At the LDA level, GaCuS2 [P4/mmm] shows an average volume per atom of 14.9 Å³ per atom. Measurements on GaCuS2 (I-42d) find a volume of 18.72 Å³/atom (diffraction).
According to r²SCAN, ordered ZrGe0.5Si0.5O4 [Imm2] has a formation energy of -2.92 eV atom⁻¹.
According to PET-OMAD-S+D3(BJ) (machine-learned potential), ordered CsSnCl1.5Br1.5 [P4mm] ((110)-plane biaxial strain: +1.6%, cell clamped out of plane) has an energy relative to the unstrained structure of 2.957 meV atom⁻¹ and an average in-plane normal stress (+ tensile, − compressive) of 0.824 GPa.
At the PBE+D3 level, Se [Pbam] (remark: doubtful) shows a Fermi velocity averaged over the Fermi surface of 10.09 10⁵ m/s.
At the r2SCAN+rVV10 level, WSnSe5 [Pmn21] (2.5 GPa) shows a density of states within about 0.4 eV of the Fermi energy of 0.497 states/eV per atom.
According to PET-MAD-S 1.6 (machine-learned potential), Ga3Al3PSb5 [P3m1] has a formation energy of -0.28 eV atom⁻¹.
At the MACE-MPA-0 (machine-learned potential) level, Ni4PdCoMn2 [Pmmm] shows a min. optical phonon freq. at Γ (imag. as negative) of 121.4 cm^-1.
At the MACE-MPA-0 (machine-learned potential) level, InScO3 [R3c] (biaxially strained by +1% in the (10-10) plane) shows an energy relative to the unstrained structure of 1.972 meV atom⁻¹ and an average in-plane normal stress (+ tensile, − compressive) of 2.482 GPa.
At the GGA-PBEsol level, Al3TiN4 [Pm] shows a formation energy of -1.38 eV atom⁻¹.
According to GGA-PBE, In2Cu2AgNi [P-6m2] (1.5 GPa) has a ΔV/V of -1.339 %.
At the HSE level, ordered Hf0.25Ti0.75O2 [P-42m] shows a calculated energy gap of 4.14 eV.
According to LAK, ordered Cd0.5Zn0.5S0.5Se0.5 [P3m1] (ε_[0001] = +2.4%, uniaxial) has an orientationally averaged effective hole mass (harmonic average) of 0.424 mₑ.
According to HSE, ordered Si0.5Ge0.5C [P-6m2] (biaxially strained by -1.5% in the (10-10) plane) has a calculated lowest direct bandgap of 2.153 eV.
According to GLLB-SC, TiSiC2 [P63mc] (-4.5% uniaxial strain along [1-100], other dimensions held) has an average electron effective mass of 0.49 mₑ.
According to mBJ, Na2H4NiSe2O10 [P-1] (biaxially strained by -1% in the (100) plane) has a maximum site-projected spin moment of 1.839 μ_B.
At the GGA-PBEsol level, Au3K2 [Immm] shows a calculated energy gap of 0.00 eV.